Formula, Space group, Functional, V/N [Å³/atom], measured
In2LiSbO6, Pmn2_1, r²SCAN, 12.2, -
Li2HfI6, P-31m, r²SCAN+rVV10, 33.0, -
LiBiSb (lithium bismuth antimonide), F-43m, LDA, 24.3, -
CoPS, P213, r²SCAN, 13.2, -
GaAg2Te2Br, I-4m2, HSE, 31.1, -
BN (boron nitride), Cmme, r²SCAN+D4, 9.2, BN (F-43m): volume = 5.91 Å³/atom (diffraction)
LiTi2O4 (lithium titanium oxide), Imm2, r²SCAN, 9.9, LiTi2O4 (Fd-3m): volume = 10.55 Å³/atom (diffraction)
KCO3 (potassium peroxydicarbonate), C2, r²SCAN, 15.6, KCO3 (P21/c): volume = 15.44 Å³/atom (diffraction)